DFT (PBEsol) predicts that the (001) face of Hf2NbN3 in Cmcm, no. 63 (t_film = 8.9 Å) has an electron work function of 2.49 eV.
PET-OMAD-S (machine-learned potential) predicts that the (11-20) face of Ta2CN in P3m1, no. 156 (t_film = 9.7 Å) has a surface energy per unit area of 1.80 J m⁻².
PBE+D3(BJ) predicts that SnGeS4 in I41/a, no. 88 has a theoretical minimum vertical band gap of 1.123 eV.
MACE-MPA-0 (machine-learned potential) gives ScAlN2 in R-3m a cell volume per atom of 10.0 Å³/atom.
DFT (PBE) predicts that a sheet of Pt2Se3S has an IP of 5.86 eV.
DFT (r2SCAN) predicts that a neutral missing Sc atom in rock-salt ScC in Fm-3m, no. 225 (Sc-rich environment, 54 atoms per supercell) has a formation energy of 8.14 eV.
PET-OMat-S (machine-learned potential) predicts that CaNiZnP2 in I-4m2 has a C44 of 33.23 GPa, a νH of 0.326, a polycrystalline P-wave velocity of 4.810 km/s, a polycrystalline shear wave velocity of 2.445 km/s and a θD from the mean sound velocity of 324.3 K.
HSE06@PBE gives a two-dimensional (2D) nanosheet of Sb2S3 in C2/m, no. 12 (1L) an IP of 6.51 eV.
DFT (PBEsol) gives Hf3W3C5 in Cm an average DOS within approximately ±0.4 eV of the Fermi level of 0.352 states/eV per atom.
DFT (PBEsol) predicts that the (110) face of Ag3Br2I in I4/mmm, no. 139 (t_film = 5.8 Å) has a CBM depth below vacuum of 4.20 eV.
PBE+rVV10L gives Pd6Ge2Si in P-6 an average DOS within approximately ±0.4 eV of the Fermi level of 0.228 states/eV per atom.
DFT (r2SCAN) gives body-centered cubic Sr a cell volume per atom of 55.6 Å³/atom. When Sr (Fm-3m) is measured, the volume is 56.32 Å³/atom (diffraction).